Computed values

Formula & Space group & System & expt. & Method & Remark & Highest-frequency Γ mode without LO–TO splitting [1/cm] \\
\hline
ordered RbBr0.75Cl0.25 & Im-3m, cubic & in the Cs4Br3Cl lattice & - & DFT-PBEsol & without LO-TO splitting & 77 \\
ordered In0.5Ga0.5P & P3m1, trigonal & - & In0.5Ga0.5P (alloy, F-43m): highest zone-centre phonon 372 cm⁻¹ (infrared transmission) & PET-MAD-S 1.6 (machine-learned potential) & without LO-TO splitting & 352 \\
Sr2ZrNbO6 & I4/m, tetragonal & - & - & MACE-MPA-0 (machine-learned potential) & without LO-TO splitting & 662 \\
ordered Hg0.5Mg0.5S & P3m1, trigonal & - & - & MACE-MPA-0 (machine-learned potential) & without LO-TO splitting & 301 \\
CsCl-type CsBr & - & in the CsCl lattice & unstrained CsBr (Pm-3m): highest zone-centre phonon 76.39 cm⁻¹ (measured phonon dispersion) & DFT-PBEsol & without LO-TO splitting & 97 \\
SnGe2Te3 & P3m1, trigonal & - & - & DFT-PBE & without LO-TO splitting & 166 \\
LiAlS2 & P3m1, trigonal & - & - & MACE-MPA-0 (machine-learned potential) & without LO-TO splitting & 560 \\
NbZrTi2Si4 & Pm, monoclinic & - & - & MACE-MPA-0 (machine-learned potential) & without LO-TO splitting & 392 \\
Ge3C & P3m1, trigonal & - & - & GFN1-xTB (tight binding) & without LO-TO splitting & 559 \\
MnTe & Fm-3m & - & MnTe (F-43m): highest zone-centre phonon 190 cm⁻¹ (film, 17 K, Raman scattering) & CHGNet 0.3.0 (machine-learned potential) & not the ground state; without LO-TO splitting & 66 \\
Nb2C & P-3m1, trigonal & (0001) in-plane biaxial strain of +1% & - & DFT-r2SCAN & without LO-TO splitting & 600 \\
Au2PbPSb & Amm2, orthorhombic & - & - & SevenNet-0 (machine-learned potential) & without LO-TO splitting & 350 \\
WS3 & P4/nmm & - & - & rev-vdW-DF2 & without LO-TO splitting & 532 \\
ordered GaAs0.5Sb0.5 & P-4m2, tetragonal & in the In2AsSb lattice & - & DFT-PBE & without LO-TO splitting & 162 \\
HgSnSTe & P4/mmm, tetragonal & - & - & PET-OMat-S (machine-learned potential) & without LO-TO splitting & 161 \\
ordered Si0.5Ge0.5 & Cm, monoclinic & - & Si0.5Ge0.5 (diamond-type random alloy, Fd-3m): highest zone-centre phonon 490 cm⁻¹ (film, 300 K, Raman scattering) & DFT-r2SCAN & without LO-TO splitting & 484 \\
ordered PbZr0.5Ti0.5O3 & Pmm2, orthorhombic & - & - & SevenNet-0 (machine-learned potential) & without LO-TO splitting & 714 \\
NbRu & P4/mmm & at 6 GPa & - & DFT-PBEsol & without LO-TO splitting & 168 \\
FeAs & F-43m, cubic & - & - & PET-OMat-S (machine-learned potential) & without LO-TO splitting & 311 \\
Al2AsN & P4/mmm & - & - & PET-MAD-S 1.6 (machine-learned potential) & without LO-TO splitting & 512 \\
YGaAl2N4 & P3m1, trigonal & -2% axial strain in the [0001] direction & - & DFT-PBE & without LO-TO splitting & 798 \\
MgZn5Se3Te3 & P3m1, trigonal & +2.25% [11-20]/[0001] shear strain & - & DFT-PBEsol & without LO-TO splitting & 282 \\
Pt3Cu & Pmmm, orthorhombic & at 2.5 gigapascals & - & PET-MAD-S 1.6 (machine-learned potential) & without LO-TO splitting & 204 \\
PbSiP2 & P3m1, trigonal & at 4 gigapascals & - & PBE+D3(BJ) & without LO-TO splitting & 540 \\